First-principles data

1. Fe1 Na1 P1 (No. 129), P = 4.5 GPa: DFT (PBEsol) atomic volume 14.8 Å³ per atom
2. Cd5Cu (P4/mmm): DFT (r2SCAN) atomic volume 19.8 Å³ per atom
3. CoTa2O6 (P42/mnm): PBE0 largest local spin magnetic moment μ_spin 2.729 μ_B
4. Ca3 Nb1 O9 Ta1 Zn1 (No. 156): hybrid DFT (HSE06) atomic volume 12.7 Å³ per atom
5. Ba3SrMg4 (P4/mmm): SevenNet-l3i5 (machine-learned potential) atomic volume 40.4 Å³ per atom
6. Ca1 Mg1 O7 V2 (No. 5): DFT (r2SCAN) K0 87 GPa
7. A15 V3Pd (No. 223), [001], [110] shear strain component = +2.25%: PET-OMAD-S (machine-learned potential) E_strain 1.541 meV per atom, shear stress 1.645 GPa
8. Ca1 Ge1 Pd2 Si1 (No. 129): MACE-MPA-0 (machine-learned potential) K0 92 GPa
9. Fe1 Ru3 (No. 139): DFT (r2SCAN) (remark: not the ground state) enthalpy of formation 0.18 eV per atom
10. PbSb2O6-type nickel(II) antimonate, P = 6 GPa: revTPSS largest local spin magnetic moment μ_spin 1.665 μ_B; vs measured: NiSb2O6 (P42/mnm) at ambient pressure: ordered moment = 1.6 μB (for Ni, 1.5 K, neutron powder diffraction)
11. C1 Hf2 N1 (No. 25): DFT (PBEsol) atomic volume 11.8 Å³ per atom
12. Zn4Cu3 (I4/mmm), +3% uniaxial strain along [110]: DFT (r2SCAN) cell parameter a 3.031 angstrom, length of lattice vector c 19.63 angstrom, ρ 8.327 g/cc, mean nearest-neighbour (NN) spacing 2.511 angstrom, smallest first-neighbour distance of copper 2.497 angstrom, maximum distance from Cu to its first-shell neighbors 3.031 angstrom
13. B1 Y3 (No. 166), keeping the Y3C lattice: DFT (r2SCAN) mean nearest-neighbour (NN) spacing 2.833 angstrom, B-site bond length averaged over the 6 nearest neighbours 2.577 angstrom
14. ordered Mg0.5Hg0.5S (No. 26): DD-RSH-CAM theoretical Eg (direct) 2.615 eV
15. Ge5 Sr2 Zn3 (No. 115): DFT (r2SCAN) (remark: doubtful) D(E) averaged from about 0.2 eV below to about 0.2 eV above EF 0.314 states/eV per atom
16. La1 Mg2 O6 Ta1 (No. 148), P = 2.5 GPa: DFT (PBEsol) median photon energy of the optical transitions 7.951 eV
17. Co1 Gd1 Pb1 Si2 (No. 39): PET-OMat-S (machine-learned potential) transverse acoustic velocity vT in polycrystalline form 2.015 km s⁻¹, θD from the mean sound velocity 249.8 K
18. C12H10O2 (No. 14): HSE06+D3 atomic volume 10.1 Å³ per atom; vs measured: volume = 10.25 Å³/atom (150 K, diffraction)
19. chromium dichloride (No. 36): PBEsol+SOC (remark: not the ground state) largest local spin magnetic moment μ_spin 3.659 μ_B, magnitude of the largest atomic orbital magnetic moment 0.019 μ_B; vs measured: CrCl2 (distorted rutile, Pnnm): ordered moment = 3.86 μB (for Cr)
20. C1 Ge2 Y4 (No. 139): SevenNet-l3i5 (machine-learned potential) atomic volume 24.0 Å³ per atom
21. Cr1 Ta2 (No. 139), +1% strain applied along the [110] axis: DFT (r2SCAN) D(E) averaged from about 0.2 eV below to about 0.2 eV above EF 1.099 states/eV per atom, average Fermi velocity 3.864 10⁵ m/s, E_strain 0.410 meV per atom, σ (uniaxial, tension positive) 0.751 GPa
22. Ni6Ga2Zn (C2/m): DFT (PBEsol) D(E) averaged from about 0.2 eV below to about 0.2 eV above EF 0.888 states/eV per atom
23. Ag1 Hf1 Pt6 (No. 38): DFT (PBEsol) enthalpy of formation -0.56 eV per atom
24. Ag3 F1 O4 S1 (No. 215), (001)-plane biaxial strain: -3.6%, cell clamped out of plane: DFT (PBEsol) theoretical E_gap 0.53 eV
25. Cd3 Fe1 Ir4 (No. 123): r2SCAN-L enthalpy of formation 0.21 eV per atom
26. 1T-platinum(IV) selenide (No. 164), -0.5% strain applied along the [11-20] axis: r2SCAN+D3(BJ) theoretical E_gap 0.00 eV; vs measured: PtSe2 (1T, P-3m1): band gap = 0.62 eV (film, bilayer, scanning tunneling spectroscopy)
27. Be1 Cu4 S5 (No. 160), (11-20) plane strained biaxially by -1%: DFT (r2SCAN) D(E) averaged from about 0.2 eV below to about 0.2 eV above EF 0.636 states/eV per atom, E_strain 1.653 meV per atom, avg. in-plane stress (+ = tension) -1.347 GPa
28. Ta6CP5 (Amm2): optPBE-vdW atomic volume 17.2 Å³ per atom
29. AuAg3 (Pmm2): DFT (PBEsol) (remark: doubtful) D(E) averaged from about 0.2 eV below to about 0.2 eV above EF 0.312 states/eV per atom, average Fermi velocity 10.46 10⁵ m/s
30. Al4 C1 F6 O1 (No. 160): rVV10 enthalpy of formation -2.13 eV per atom
31. Ba2 Ni1 O6 U1 (No. 225): CHGNet 0.3.0 (machine-learned potential) shear modulus (VRH average) 42.35 GPa, Young's modulus (Voigt–Reuss–Hill average) 112.9 GPa, elastic stiffness constant C11 172.2 GPa, elastic stiffness constant C12 82.82 GPa, elastic stiffness constant C44 40.86 GPa, isotropic Poisson ratio (VRH) 0.333
32. Al1 Ba1 In1 O4 (No. 107): SCAN+rVV10 enthalpy of formation -2.60 eV per atom